Calculated properties

compound; symmetry; system; functional; remark; result; experiment
trigonal WCrFeO6; #149; -; r²SCANh; -; "largest atom-resolved magnetic moment 3.95 μB; magnetization 0.26 T; lowest energy among non-FM spin configurations, referenced to FM -81 meV per magnetic atom"; -
orthorhombic GaZnGeN3; #21; -; r²SCAN; -; theoretical smallest direct gap 1.77 eV; GaZnGeN3 (alloy, P63mc): band gap = 3.03 eV (diffuse reflectance)
hexagonal Mo3GaNaO8; #186; -; r²SCAN+U; -; V/N 11 Å³ per atom; -
monoclinic GaAgSi2As2P2; #5; (021) face; r²SCAN; may be polar; surface energy 0.7 J m-2; -
cubic TcTiHf2; #225; -; GGA-PBEsol; -; V/N 18 Å³ per atom; -
orthorhombic Ca2GeSe3; #71; -; r²SCAN+rVV10; -; magnetic moment per atom 0.0 μ_B/atom; -
Y3InTe2; Immm; (103) surface; r²SCAN+rVV10; -; surface energy 0.8 J m-2; -
half-Heusler SnCuMg; -; -; r²SCAN; -; "minimum ħω_p over polarizations 7.11 eV; median-to-maximum ratio of the plasma frequencies along the three principal axes 1; solar absorptance α_s (flat surface) 32 %; luminous transmittance in daylight (10 nm film) 69 %; plasmonic quality factor −ε_1/ε_2 at 633 nm 1.15; R(633 nm) 52 %"; -
hexagonal Al3BC; #194; -; r²SCAN; -; ΔH_f -0.2 eV atom⁻¹; -
cubic Co4ZrLu; #216; (111) face, nonmagnetic calculation; GGA-PBEsol; -; surface energy 2.5 J m-2; -
orthorhombic ZnSc3B4; #47; spin-orbit: if heavy; phonons alone in r²SCAN, at 300 K; -; "ρ_ph(300 K) 21.93 μΩ·cm; conduction-electron mean free path at 300 K calculated with r2SCAN plus any correction for spin-orbit interaction 7.0 nm"; -
trigonal TiMgCl6; #162; -; r²SCAN+U+rVV10; -; ΔH_f -1.8 eV atom⁻¹; -